{"formula": "Sr2AsBr", "sg": "R-3m", "xc": "r2SCAN meta-GGA", "volume [Å³/atom]": 33.3}
{"formula": "Y7IrV8O32", "sg": "I-4", "xc": "r2SCANh", "volume [Å³/atom]": 11.6}
{"formula": "LuTa3O9", "sg": "Pnma", "xc": "r2SCAN meta-GGA", "volume [Å³/atom]": 11.5}
{"formula": "Ca2SiN2", "sg": "P4_2/mbc", "case": "treated as non-magnetic", "xc": "r2SCAN meta-GGA", "volume [Å³/atom]": 15.1}
{"formula": "Ru3Ir5", "sg": "I-4m2", "xc": "r2SCAN meta-GGA", "volume [Å³/atom]": 13.9}
{"formula": "Ca4Ir8P7", "sg": "P2_1/m", "xc": "r2SCAN meta-GGA", "volume [Å³/atom]": 16.8, "experiment": "volume 16.81 Å³/atom (diffraction)"}
{"formula": "KAlO2 (potassium aluminate)", "sg": "I-42d", "xc": "r2SCAN+rVV10", "volume [Å³/atom]": 14.2, "experiment": "KAlO2 (Pbca): volume 14.35 Å³/atom (diffraction)"}
{"formula": "RbNb3O8", "sg": "P21/m", "xc": "r2SCAN meta-GGA", "volume [Å³/atom]": 15.8}
{"formula": "Sm3Pd7Ga4", "sg": "Immm", "xc": "r2SCAN meta-GGA", "volume [Å³/atom]": 18.4}
{"formula": "Na2Al2Si3O10", "sg": "C2", "xc": "r2SCAN meta-GGA", "volume [Å³/atom]": 15.1, "experiment": "volume 12.96 Å³/atom (diffraction)"}
{"formula": "TaBe12", "sg": "I4/mmm", "xc": "r2SCAN meta-GGA", "volume [Å³/atom]": 8.6}
{"formula": "ZrNbO4F", "sg": "P222_1", "xc": "HSEsol", "volume [Å³/atom]": 12.9}
{"formula": "Zr3C", "sg": "R-3m", "xc": "DFT (PBEsol)", "volume [Å³/atom]": 18.2}
{"formula": "Zn2TaN3", "sg": "Cmc2_1", "xc": "r2SCANh", "volume [Å³/atom]": 12.6}
{"formula": "Mg3MoO6", "sg": "R3", "xc": "HSE06 hybrid DFT", "volume [Å³/atom]": 10.4}
{"formula": "NaCl-type cadmium sulfide", "xc": "r2SCAN+rVV10", "volume [Å³/atom]": 20.0, "experiment": "CdS (F-43m): volume 24.81 Å³/atom (diffraction)"}
{"formula": "CeCoSi", "sg": "P4/nmm", "xc": "r2SCAN meta-GGA", "volume [Å³/atom]": 18.6}
{"formula": "(H3O)4HfOsF12", "sg": "P-1", "xc": "r2SCAN+rVV10", "volume [Å³/atom]": 9.8}
{"formula": "Nb4BeC2", "sg": "Cmcm", "xc": "r2SCAN meta-GGA", "volume [Å³/atom]": 13.1}
{"formula": "Ru3Pd", "sg": "Fm-3m", "xc": "r2SCAN meta-GGA", "volume [Å³/atom]": 14.3}
{"formula": "Na2PdS2", "sg": "Cmc2_1", "xc": "optB86b-vdW", "volume [Å³/atom]": 19.9}
{"formula": "beta-magnesium molybdate", "sg": "C2/m", "xc": "r2SCAN meta-GGA", "volume [Å³/atom]": 13.4, "experiment": "volume 13.23 Å³/atom (293 K, diffraction)"}
{"formula": "MgCd2ZnTe4", "sg": "I-4", "xc": "HSE06 hybrid DFT", "volume [Å³/atom]": 33.4}
{"formula": "Mn5Fe5Si6", "sg": "Amm2", "xc": "r2SCAN meta-GGA", "volume [Å³/atom]": 12.0}
{"formula": "KSbO3 (potassium metaantimonate)", "sg": "Fd-3m", "xc": "r2SCAN+rVV10", "volume [Å³/atom]": 14.3, "experiment": "KSbO3 (R-3): volume 15.11 Å³/atom (diffraction)"}
{"formula": "Li3Ga2", "sg": "R-3m", "xc": "r2SCAN meta-GGA", "volume [Å³/atom]": 14.9, "experiment": "volume 15.30 Å³/atom (diffraction)"}
{"formula": "AgCuF3", "sg": "P2_1/c", "xc": "r2SCAN+U+rVV10", "volume [Å³/atom]": 12.2}
{"formula": "quartz-type aluminum arsenate", "xc": "r2SCAN+rVV10", "volume [Å³/atom]": 13.3, "experiment": "volume 13.68 Å³/atom (diffraction)"}
{"formula": "CaSc2O4 (calcium scandate)", "sg": "Fd-3m", "xc": "r2SCAN+rVV10", "volume [Å³/atom]": 13.2, "experiment": "CaSc2O4 (Pnma): volume 12.20 Å³/atom (diffraction)"}
{"formula": "Ba24Pt3Ti20SiO72", "sg": "P3m1", "xc": "r2SCAN meta-GGA", "volume [Å³/atom]": 13.2}
{"formula": "YCu3Ni4O12", "sg": "Im-3", "xc": "r2SCAN meta-GGA", "volume [Å³/atom]": 9.2}
{"formula": "Cu12Nb3SbTe16", "sg": "I-43m", "xc": "HSEsol", "volume [Å³/atom]": 26.0}